Calculations on hexagonal Sr7Cl2F12 [P-6] with r2SCAN (remark: without LO-TO splitting) yield a highest-frequency Γ mode without LO–TO splitting of 379 cm⁻¹.
With r2SCAN+rVV10, we obtain for CsHfIO6 [P4122] (remark: without LO-TO splitting) a highest-frequency Γ mode without LO–TO splitting of 916 cm⁻¹.
With r2SCAN, we obtain for cubic Ra2MgF6 [Fm-3m] (remark: without LO-TO splitting) a highest-frequency Γ mode without LO–TO splitting of 498 cm⁻¹.
Calculations on stibioclaudetite (SbAsO3) [P21/c] with HSE06+D3 (remark: without LO-TO splitting) yield a highest-frequency Γ mode without LO–TO splitting of 841 cm⁻¹.
With r2SCAN, we obtain for orthorhombic LaSBr [Pnma] (remark: without LO-TO splitting) a highest-frequency Γ mode without LO–TO splitting of 273 cm⁻¹.
With r2SCAN+rVV10, we obtain for orthorhombic K2Se3 [Cmc21] (remark: without LO-TO splitting) a highest-frequency Γ mode without LO–TO splitting of 250 cm⁻¹.
With r2SCAN, we obtain for cubic Na3SbS4 (remark: without LO-TO splitting) a highest-frequency Γ mode without LO–TO splitting of 378 cm⁻¹.
With r2SCAN, we obtain for triclinic Sc2ZrO5 [P-1] (remark: without LO-TO splitting) a highest-frequency Γ mode without LO–TO splitting of 761 cm⁻¹.
Calculations on orthorhombic BaB2Se6 [Cmce] with r2SCAN+rVV10 (remark: without LO-TO splitting) yield a highest-frequency Γ mode without LO–TO splitting of 651 cm⁻¹.
Experimentally, CaCO3 (Pnma) has a highest zone-centre phonon of 1575 cm⁻¹ (298 K, Raman spectroscopy). With r2SCAN, we obtain for orthorhombic CaCO3 [Ama2] (remark: without LO-TO splitting) a highest-frequency Γ mode without LO–TO splitting of 1563 cm⁻¹.
Calculations on tetragonal perovskite RbCdF3 with r2SCAN (remark: without LO-TO splitting) yield a highest-frequency Γ mode without LO–TO splitting of 497 cm⁻¹.
With r2SCAN, we obtain for orthorhombic Cs3AsO4 [Imm2] (remark: without LO-TO splitting) a highest-frequency Γ mode without LO–TO splitting of 798 cm⁻¹.